Simulation summary

HSE run on Ti3Ir2NiAl3 (P-62m), +1.5% biaxial strain in the (0001) plane finished: calculated band-gap energy = 0.00 eV
HLE17 run on PdAu2Zn2 (R-3m), -1.5% biaxial strain in the (0001) plane, other dimensions held finished: calculated band-gap energy = 0.00 eV
HSE run on MgZnMo2N4 (P-3m1) finished: calculated band-gap energy = 1.39 eV
HSE12s run on Y2GaSi (Pm) finished: calculated band-gap energy = 0.00 eV
HSE run on ScTaO4 (I-4m2), -0.75% uniaxial strain along [001] finished: calculated band-gap energy = 3.70 eV
optPBE-vdW run on LaCdSi2 (P-3m1) finished: calculated band-gap energy = 0.00 eV
vdW-DF2 run on RhPdAs (F-43m) finished: calculated band-gap energy = 0.00 eV
GW (G0W0 from r²SCAN) run on KCdPO4 (I-4) finished: calculated band-gap energy = 6.10 eV
SCAN run on Hf2Ti2N4SO (Amm2) finished: calculated band-gap energy = 0.86 eV
HSE06+D3(BJ) run on ScSI (R-3m) finished: calculated band-gap energy = 2.62 eV
HSE12s+SOC run on LiAgO2 (Pmna) finished: calculated band-gap energy = 2.69 eV
LDA run on AgTlGeF6 (P312) finished: calculated band-gap energy = 2.90 eV
GW (G0W0 from HSE06) run on Ge2BiSbSe5 (Cm), -1% uniaxial strain along [100] finished: calculated band-gap energy = 0.30 eV
GAM run on La2YO3 (P-3m1), +2.4% biaxial strain in the (0001) plane finished: calculated band-gap energy = 0.00 eV
HSE run on ZrMoV4 (F-43m) finished: calculated band-gap energy = 0.00 eV
HSE run on NaTlCdSe2 (C2/m) finished: calculated band-gap energy = 1.63 eV
DD-r²SCANH run on SnPtO4 (P2/m) finished: calculated band-gap energy = 1.59 eV
r²SCAN run on MgTiPtCu (F-43m), on the lattice of MgTiPtPd finished: calculated band-gap energy = 0.00 eV
GGA-PBEsol run on Zn2SSe (I-42d) finished: calculated band-gap energy = 1.62 eV
GGA-PBEsol run on Ba3Sc2O6 (I4/mmm) finished: calculated band-gap energy = 2.08 eV
HSE run on In5AlP6 (P3m1) finished: calculated band-gap energy = 1.74 eV
HSE run on Cd3ZnS2Te2 (P3m1) finished: calculated band-gap energy = 0.96 eV
MS2 run on CsNa2RhCl6 (R-3) finished: calculated band-gap energy = 2.75 eV
DD-r²SCANH run on Hf4N4SO (Cmmm) finished: calculated band-gap energy = 3.09 eV
r²SCAN run on Ge2TeS2 (Cc) finished: calculated band-gap energy = 1.69 eV
HSE run on Zr8TaW (P-1) finished: calculated band-gap energy = 0.00 eV
LDA run on Ge5Si (I-4m2), +1.6% biaxial strain in the (001) plane, other dimensions held (remark: doubtful: the gap is so narrow that the bands may be crossed or inverted) finished: calculated band-gap energy = 0.02 eV
HSE run on TaPt (P4/nmm), +1.5% biaxial strain in the (100) plane finished: calculated band-gap energy = 0.00 eV [lab value: unstrained TaPt (phase not stated): band gap 0 eV (a metal, no gap)]
DD-RSH-CAM run on Ga4Al2P3As3 (P-4m2), +4.5% uniaxial strain along [100], other dimensions held finished: calculated band-gap energy = 1.73 eV
LDA run on Hg2GeTe4 (I-4), +1.12% shear strain between [001] and [100] (remark: doubtful: the gap is so narrow that the bands may be crossed or inverted) finished: calculated band-gap energy = 0.05 eV [lab value: unstrained Hg2GeTe4 (I-4): band gap 0.4 eV (polycrystal, Goldsmid-Sharp estimate from the measured Seebeck maximum)]
HSE run on niobium monosulfide (P-6m2), -1% biaxial strain in the (10-10) plane finished: calculated band-gap energy = 0.00 eV
sX-LDA run on Cd4S2TeSe (I-4m2) finished: calculated band-gap energy = 0.00 eV